DFT results

Q: What does r2SCAN+SOC give for monoclinic Ir2TaZr (No. 6)?
A: The E_f is -0.8 eV atom⁻¹.

Q: What does r²SCAN give for orthorhombic Bi4YLa3 (No. 65)?
A: The lattice constant a is 9.302 Å, the unit cell dimension b is 13.16 Å, the lattice constant c is 4.657 Å, the volumetric mass density is 7.818 g/cm³, the mean nearest-neighbour distance is 3.263 Å and the shortest center-to-vertex distance in the La coordination polyhedron is 3.290 Å.

Task: estimate the evGW@r2SCAN result for tetradymite-type Bi2Te2Se (+1.5% strain applied along the [1-100] axis).
Answer: computed direct band gap 0.613 eV
Experiment gives Bi2Te2Se (R-3m) a band gap of 0.3 eV (n-type).

Task: estimate the r²SCAN result for pyrargyrite (Ag3SbS3).
Answer: volume per atom 23 Å3/atom
As measured, it has a volume of 21.94 Å³/atom (diffraction).

Q: What does RS-DDH+SOC give for orthorhombic HfSr2S4 (No. 55)?
A: The computed direct band gap is 2.735 eV.

Task: estimate the r²SCAN result for cubic RhAgCs2F6 (No. 225) (remark: without LO-TO splitting).
Answer: highest-frequency Γ mode without LO–TO splitting 491 cm^-1

Q: What does LAK give for orthorhombic In5PAs3Sb (No. 44)?
A: The CBM effective mass is 0.04 m0.

Q: What does GGA-PBEsol give for wurtzite-stannite CdCu2SiS4 (+0.75% strain applied along the [010] axis) (remark: doubtful)?
A: The static relative permittivity is 10.

Q: What does GGA-PBEsol give for YInSc2Al2N6 (Cm)?
A: The CBM effective mass is 0.42 m0.

Q: What does WC give for orthorhombic SiC (No. 44) (under an applied pressure of 8 GPa)?
A: The computed band gap Eg is 0.2 eV.
In experiments on SiC (3C) at ambient pressure, the band gap is 2.3 eV (indirect; same value listed for 0 K and room temperature).

Task: estimate the LDA result for tetragonal GaKTe2 (No. 140).
Answer: computed band gap Eg 0.4 eV

Task: estimate the r²SCAN result for monoclinic GaIn2Cd3As3S3 (No. 8).
Answer: volume per atom 26 Å3/atom

Q: What does HSE give for tetragonal GaHf4Si (No. 97) (remark: without LO-TO splitting)?
A: The highest-frequency Γ mode without LO–TO splitting is 306 cm^-1.

Task: estimate the LDA result for trigonal Si5Sn (No. 156).
Answer: volume per atom 22 Å3/atom

Task: estimate the HSE result for tetragonal AlTi4Mg3 (No. 123) (keeping the Mg3Sc4Al lattice).
Answer: computed band gap Eg 0.0 eV

Q: What does GGA-PBEsol give for trigonal Hg3Se2Te (No. 156) (keeping the Cd3Se2Te lattice)?
A: The lowest zone-centre optic mode frequency (negative when imaginary) is 13.62 cm^-1.

Task: estimate the HSE result for BaMg3O4 (Pm-3m).
Answer: volume per atom 13 Å3/atom

Q: What does HSE give for Cd2Hg2ZnSe5 (Cm) (-1.5% biaxial strain in the (001) plane)?
A: The volume per atom is 28 Å3/atom.

Task: estimate the HSE result for cubic In2V6N (No. 225).
Answer: E_f -0.3 eV atom⁻¹

Q: What does PET-OMAD-S (machine-learned potential) give for Cd5SSeTe3 (R3m) (+0.8% uniaxial strain along [0001])?
A: The strain energy Es is 0.346 meV atom⁻¹ and the axial stress under uniaxial loading (tensile positive) is 0.450 GPa.

Task: estimate the PET-OMAD-S (machine-learned potential) result for monoclinic SnCs2Cl4Br2 (No. 12) (remark: without LO-TO splitting).
Answer: highest-frequency Γ mode without LO–TO splitting 284 cm^-1

Task: estimate the HSE result for LuNa2GaS4 (I-4).
Answer: computed direct band gap 4.319 eV

Q: What does r²SCAN give for triclinic ZnCu2GeTe2Se2 (No. 1) (remark: without LO-TO splitting)?
A: The highest-frequency Γ mode without LO–TO splitting is 238 cm^-1.

Q: What does GGA-PBEsol give for tetragonal In2Cu3Ti (No. 123)?
A: The E_f is 0.0 eV atom⁻¹.

Q: What does r²SCAN give for monoclinic Ti2La2GeO9 (No. 12)?
A: The highest zone-center phonon frequency of the computed cell is 888.4 cm^-1.

Q: What does PET-OMat-S (machine-learned potential) give for trigonal Cu2Pd3Mg (No. 164)?
A: The bulk modulus B is 131 GPa.

Task: estimate the r²SCAN result for orthorhombic Zr2CaSrO6 (No. 26).
Answer: volumetric mass density 5.032 g/cm³, mean nearest-neighbour distance 2.160 Å, lattice constant a 8.117 Å, unit cell dimension b 5.685 Å, lattice constant c 5.809 Å and average Zr-site bond length (6 nearest neighbors) 2.102 Å

Q: What does WC give for cubic GaCdSc2 (No. 225) (keeping the Sc2ZnGa lattice)?
A: The D(E) averaged from about 0.2 eV below to about 0.2 eV above EF is 0.794 states/eV per atom and the mean Fermi speed is 2.549 10⁵ m/s.

Q: What does GGA-PBEsol give for rhombohedral In7PAs6 (No. 160) (under an applied pressure of 4 GPa)?
A: The computed band gap Eg is 0.0 eV.

Task: estimate the HSE result for hexagonal Zn5Sr (No. 191).
Answer: D(E) averaged from about 0.2 eV below to about 0.2 eV above EF 0.307 states/eV per atom

Task: estimate the SevenNet-0 (machine-learned potential) result for Hf2CSe MAX phase.
Answer: elastic stiffness c44 67.05 GPa, νH 0.287, polycrystalline longitudinal sound velocity 4.610 km s⁻¹, vt (polycrystal) 2.518 km s⁻¹ and Debye temperature ΘD from the average sound velocity 332.0 K

Task: estimate the LDA result for rhombohedral Al4InP3As2 (No. 160).
Answer: CBM effective mass 0.34 m0